DFT results

formula	space group	functional	remark	atomic volume [Å³/atom]	experimental value
SiGe5N8	I-4, #82	DFT-r2SCAN	-	11	-
SrH2	Fm-3m	WC	-	16	SrH2 (Pnma): volume 14.93 Å³/atom (293 K, diffraction)
HPbOBr	Pnma	DFT-r2SCAN	-	19	-
PdNiSi2	Pmn2_1, #31	DFT-PBEsol	-	13	-
BaGaAu4	P6/mmm, #191	PET-OMAD-S (machine-learned potential)	-	23	-
GaAl4AsSb4	P1, #1	DFT-PBE	doubtful: it relaxed to a cell whose proportions differ from the given one's by over 8%	29	-
scandium sesquiselenide	Pnma, #62	DFT-PBE	-	21	-
In3Ga2P5	Imm2, #44	DFT (LDA)	-	23	-
GaAl4As5	Imm2	DFT-PBEsol	-	23	-
ScV4N5	P4/mmm, #123	DFT-PBEsol	-	15	-
Cs4Cd3PbBr12	Im-3m, #229	DFT-PBEsol	-	35	-
PdAuCuSn2	P3m1, #156	DFT-PBEsol	-	19	-
SnGe4Si	P3m1	DFT-PBEsol	-	24	-
α-LiAlO2	R-3m	CHGNet 0.3.0 (machine-learned potential)	-	8	LiAlO2 (P41212): volume 10.43 Å³/atom (345 K, diffraction)
hcp metallic silver	P6_3/mmc, #194	SCC-DFTB (tight binding)	-	19	volume 17.81 Å³/atom (diffraction)
TiW2SnS8	C2/m, #12	PET-MAD-S 1.6 (machine-learned potential)	-	21	-